Simulation summary

## TiNi3 (Pm-3m, No. 221), same cell size and shape as TiRh3
r2SCAN results
calculated band gap: 0.0 eV

## BaMgHg2Al2 (P-3m1, No. 164)
LDA results
calculated band gap: 0.0 eV

## LaNiO3 (Imma, No. 74), +2.25% shear deformation between [010] and [001]
HSE06 results
calculated band gap: 0.0 eV
observed: unstrained LaNiO3 (R-3c): band gap 0 eV (a metal, no gap)

## zincblende AlSb, biaxial ε_∥ = +1%, (111) plane
PBEsol results
calculated band gap: 1.0 eV
observed: unstrained AlSb (F-43m): band gap 1.6 eV

## wurtzite CdO (P6_3mc, No. 186), under uniaxial strain of +1% in the [1-100] direction
PBE0 results
calculated band gap: 1.8 eV
observed: unstrained CdO (Fm-3m): optical gap 2.1 eV (mostly optical gaps, may exceed electronic gap)

## AlB3P2Sb2 (Cmm2, No. 35)
LDA results
calculated band gap: 0.0 eV

## BaIn2Ga2 (I4/mmm, No. 139), under 6 GPa pressure
LDA results
calculated band gap: 0.0 eV

## TiSnO4 (Cmmm, No. 65)
HSE06 results
calculated band gap: 3.5 eV

## rocksalt CdSe, biaxial ε_∥ = -2.4%, (110) plane
PBEsol results
calculated band gap: 0.0 eV
observed: unstrained CdSe (hexagonal, point group 6mm): band gap 1.75 eV (single crystal, 298 K, direct)

## ScNbO4 (C2/c, No. 15)
LDA results
calculated band gap: 3.2 eV
observed: ScNbO4 (monoclinic wolframite-type, P2/c): band gap 4.8 eV (powder, UV-vis diffuse reflectance)

## scheelite-type LuVO4 (I41/a), at 20 GPa
PBEsol results
calculated band gap: 2.6 eV
observed: LuVO4 (I41/amd) at ambient pressure: band gap 3.76 eV (optical absorption)

## NaIO3 (P6_3, No. 173)
HSE06 results
calculated band gap: 5.5 eV

## Ca2Cu2BiAs (P-6m2, No. 187)
LDA results
calculated band gap: 0.0 eV

## MgYCo4 (F-43m, No. 216)
r2SCAN+rVV10 results
calculated band gap: 0.0 eV

## Cs2BaCl2Br2 (I4/mmm)
LDA results
calculated band gap: 3.9 eV

## ZnCu2SnTe3Se (Cm, No. 8)
HSEsol results
remark: doubtful
calculated band gap: 0.6 eV